Calculated properties

SbSeBr (Pnma); HSE06; calculated Eg: 1.9 eV [expt.: band gap = 1.84 eV (SbSI type)]
NbCoSn (F-43m); HSE06; calculated Eg: 1.4 eV
defect chalcopyrite zinc gallium sulfide (I-4, no. 82); HSE06+D3; calculated Eg: 3.7 eV
Ta6Nb5Rh (Immm); r2SCAN; calculated Eg: 0.0 eV
CdBeS2 (I-42d); DD-RSH-CAM with spin-orbit coupling; calculated Eg: 4.0 eV
Ruddlesden-Popper Fe3Sr4O10; HSE06; calculated Eg: 0.0 eV
Ir5TiSc2B2 (P4/mbm, no. 127); r²SCAN+rVV10; calculated Eg: 0.0 eV
RbInW2O8 (P-3m1); DD-r²SCANH with spin-orbit coupling; calculated Eg: 8.4 eV
pyrite-type zinc diselenide; DD-r²SCANH with spin-orbit coupling; calculated Eg: 1.7 eV
GaHg2AgS4 (Pmn21, no. 31); HSE06; calculated Eg: 1.3 eV
HgAg2GeSe2S2 (Pmn21, no. 31); HSE06; calculated Eg: 1.0 eV
Li2GeO3 (lithium metagermanate) (C2/c, no. 15); r2SCAN; calculated Eg: 5.4 eV [expt.: Li2GeO3 (Cmc21): optical gap = 6.0 eV]
Zn2CdMgSe4 (I-42m, no. 121); DD-RSH-CAM with spin-orbit coupling; calculated Eg: 2.9 eV
MgCu2SiSe4 (Pmn21, no. 31); r²SCANh; calculated Eg: 2.1 eV
Rb3SbO3 (P213, no. 198); r²SCAN+rVV10; calculated Eg: 3.6 eV
magnetoplumbite-type strontium dodecaaluminate; HSE06; calculated Eg: 6.6 eV [expt.: band gap = 7.6 eV (magnetoplumbite, approximate)]